Computed values

crystal	symmetry	case	theory	remark	result	experimental value
V4Si4O13	P-1	-	r2SCAN+U	-	site magnetic moment (max.) 2.21 Bohr magnetons; magnetic polarization J 0.00 T; energy of the lowest non-ferromagnetic order relative to the ferromagnetic state -10 meV per magnetic atom	-
Li8As2Se	R-3m	-	r2SCAN+rVV10	-	bulk elastic modulus 37 GPa	-
VAl5(11-20) slab	P6322	-	RPBE	-	RPBE adsorption energy of O -1.745 eV	-
Ta15Al	Pm-3m	-	r²SCAN	-	crystallographic density Dx 15.86 g/cm³; cohesion energy 7.71 eV/atom; total DOS at the Fermi energy 1.133 per eV per atom	-
InAsSe	P21/m	-	r2SCAN+rVV10	-	net magnetization 0.00 μB per atom	-
Zr3TaN2(010) slab	Cmcm	-	r²SCAN	-	surface formation energy 2.30 J m-2	-
SbSiTe3	R-3	temperature: 300, carriers: holes, doping: 19	AMSET in r2SCAN with spin-orbit coupling	-	μh (AMSET, 300 K) 35 cm² V⁻¹ s⁻¹; thermoelectric power from AMSET for 10¹⁹ holes/cm³ at 300 K 320 uV/K	hole mobility 60 cm²/(V s) (polycrystal, 5.6e+19 carriers per cm³, 295 K, Hall mobility)
Nb3GaSi(120) slab	Cmmm	-	r²SCAN	-	E_vac − EF 4.26 eV	-
W5Mo4(110) slab	I4/mmm	-	r²SCAN	-	E_vac − EF 4.66 eV	-
RbAuSnSe3	P4cc	-	r2SCAN+rVV10	-	net magnetization 0.00 μB per atom	-
Sc2Rh5Sn	Pbam	-	r²SCAN	-	current spin polarization (I_maj − I_min)/(I_maj + I_min) 0.00 %; minimum plasma frequency over all directions 2.72 eV; highest Drude plasma frequency along any direction 3.10 eV; bulk resistivity times mean free path, ρ0λ 16.8 10⁻¹⁶ Ω m²; ρ0λ along the optimal transport axis 14.9 10⁻¹⁶ Ω m²; ρλ along the worst axis 20.4 10⁻¹⁶ Ω m²	-
La2Ir3Sn5(101) slab	Ibam	-	r²SCAN	on (101), O next to La, H to Ir and La	activation barrier Ea for H2O(ads) dissociation calculated with the r2SCAN functional 0.61 eV; EFS(H2O dissociation, adjacent fragments, r²SCAN) -0.80 eV; r2SCAN saddle-point energy for H2O dissociation -0.206 eV	-
Cu2GeTeS2	Imm2	-	r2SCAN+rVV10	-	atomic volume 20.6 Å3/atom	-
CuPt2Te6(0001) slab	P-31m	-	r2SCAN+D4	-	surface formation energy 0.30 J m-2	-
La3VO6	Cmc21	-	r²SCAN	without LO-TO splitting	maximum zone-center phonon frequency (no LO-TO splitting) 630 1/cm	-
Ba(BF4)F	Pmn21	-	HSE	-	theoretical electronic band gap 10.18 eV	-
CsYHgS3	Cmcm	-	HSE06+D3	-	net magnetization 0.00 μB per atom	-
Li3Ni5O10	P1	-	r2SCAN+U	-	net magnetization 0.00 μB per atom	-
MgZn4O5	P3m1	-	DD-r2SCANH with spin-orbit coupling	-	Eg^dir − Eg (DD-r2SCANH) 0.00 eV	-
raspite-type PWO	-	-	HSE	-	formation energy from the elements -1.89 eV/atom	PbWO4 (I41/a): formation enthalpy -1122 kJ/mol (298 K)
NaErGeO4	Pnma	-	HSE	4f levels left out	theoretical electronic band gap 5.53 eV	-
NbMoB	Cmcm	-	GGA-PBEsol	-	crystallographic density Dx 8.76 g/cm³; energy above the convex hull of competing phases 41 meV/atom; total DOS at the Fermi energy 0.39 per eV per atom	-
Bi4As2Se3	P-3m1	-	r2SCAN+rVV10	-	elongation ratio of the Wulff shape 1; particle flatness (Wulff model) 3.06; Wulff area fraction of the main facet family 60 %; Wulff-shape surface energy Σγ_hkl A_hkl/ΣA_hkl 0.31 J m-2; 5 nm particle formation energy -0.148 eV/atom; equilibrium crystal shape (ECS) sphericity Ψ 0.746	-
ordered Mg0.5Zn0.5Te0.5Se0.5	R3m	-	r2SCAN+rVV10	-	net magnetization 0.00 μB per atom	-